Calculated properties

Compound; Symmetry; Case; Theory; Remark; Result; measured
4H-GeC; P63mc; B substituting for Ge (site 2 of 2), under -2% of biaxial strain in the (0001) plane, 1 in 16; DFT (LDA); -; "computed widest gap near the Fermi level 2.129 eV; computed gap between filled and empty levels 0.000 eV"; -
hexagonal InGaO₃(10-10) surface; -; 8.6-Å-thick slab; PBE+D3(BJ); -; electron affinity 4.83 eV; -
Li₂NbBiO₆(11-20) surface; R-3, #148; 10.4-Å-thick slab; vdW-DF-cx; doubtful: it includes the strain energy of another functional's geometry; surface energy 1.13 J/m2; -
ScAlAs₂; R-3m, #166; -; optB86b-vdW; doubtful: it includes the strain energy of another functional's geometry; energy of formation -0.75 eV/atom; -
TaRu2Al; P4/mmm; (110) surface, 8.7 Å film; DFT-PBEsol; -; surface energy 2.66 J/m2; -
Cs₃TaO₈; I-42m, #121; Cl_O defect (site 1 of 2), substitution level 1/16; WC; doubtful: it includes the strain energy of another functional's geometry; substitution energy -0.32 eV; -
CdI2-type MgBr₂; -; -; PET-OMAD-S+D3(BJ) (machine-learned potential); -; energy of formation -1.77 eV/atom; formation enthalpy -524.2 kJ/mol, or -1.811 eV/atom (powder, 298 K, solution calorimetry)
Ta₄C₅; I4/m, #87; -; DFT-PBE; -; density of states within about 0.2 eV of the Fermi level 0.377 states/eV per atom; -
Ge₂Si₃; Cm, #8; Mg_Si defect (next to 1 Ge and 3 Si), substitution level 1/18; DFT-PBEsol; -; "lattice constant a 6.795 Å; lattice constant b 19.71 Å; lattice constant c 3.944 Å; mean distance from the doped site to its 4 nearest neighbours 2.559 Å; change in volume per atom 1.790 %"; -
CsCl-type CsI(110) surface; Pm-3m, #221; 9.9-Å-thick slab; MACE-MPA-0 (machine-learned potential); -; surface energy 0.15 J/m2; -
TaNb₂V₃N₆; P-6, #174; -; PET-MAD-S 1.6 (machine-learned potential); -; bulk modulus 303 GPa; -
rutile GeO₂(100) surface; P4₂/mnm, #136; 11.1-Å-thick slab; HSE06@PBE; -; computed smallest direct gap 3.822 eV; bulk GeO2 (rutile, P42/mnm): band gap 4.6 eV
alpha-NaFeO2-type KBiS₂(10-10) surface; -; 6.0-Å-thick slab; PBE+D3; doubtful: it includes the strain energy of another functional's geometry; surface energy 0.98 J/m2; -
Sc₆GaTe₂; P-62m, #189; V_Sc× defect (12-fold site), 27-atom supercell, elemental reference states; DFT-PBEsol; -; defect formation energy 1.46 eV; -
ScIn₃C₃(11-20) surface; P-6m2, #187; 5.7-Å-thick slab; DFT-PBEsol; -; density of states within about 0.2 eV of the Fermi level 0.319 states/eV per atom; -
TlGeI3; Cmcm; neutral Ge-on-I antisite (site 2 of 2), 30-atom cell, from the pure elements; r2SCAN+rVV10; doubtful: it includes the strain energy of another functional's geometry; defect formation energy 3.34 eV; -
AlSb; F-43m; (110) surface, 13.1 Å film; DFT-HSE06; -; ionization energy 5.28 eV; ionisation energy 5.15 eV (single crystal, (110) face, photoelectric threshold)
SnZnS2; R3m; sheet, 2 layers; rev-vdW-DF2; -; "mean distance to the nearest neighbour 2.440 Å; height between the outermost atoms 12.59 Å; mean spacing of the layers 7.812 Å"; -
Zr2Au; I4/mmm; Cd substituting for Au, 1 in 9; DFT-r2SCAN; -; density of states within about 0.4 eV of the Fermi level 0.635 states/eV per atom; -
Ge4Si3; Cm; neutral Ge vacancy (site 6 of 8), 42-atom cell, Ge-rich; RPBE; doubtful: it includes the strain energy of another functional's geometry; defect formation energy 1.52 eV; -
Sn₃SiGe₄; P-43m, #215; Sb_Sn defect, substitution level 1/12; TPSS; doubtful; density of states within about 0.4 eV of the Fermi level 0.143 states/eV per atom; -
Li₃Ga₂(0001) surface; R-3m, #166; 18.4-Å-thick slab; DFT-r2SCAN; -; work function 4.39 eV; -
MgZnSe2; P3m1; neutral Zn-on-Mg antisite (site 2 of 3), 36-atom cell, from the pure elements; MACE-MPA-0+D3(BJ) (machine-learned potential); -; defect formation energy 1.14 eV; -
In₂AlP₂As(11-20) surface; P3m1, #156; 4.2-Å-thick slab; DFT-PBE; -; ionization energy 5.52 eV; -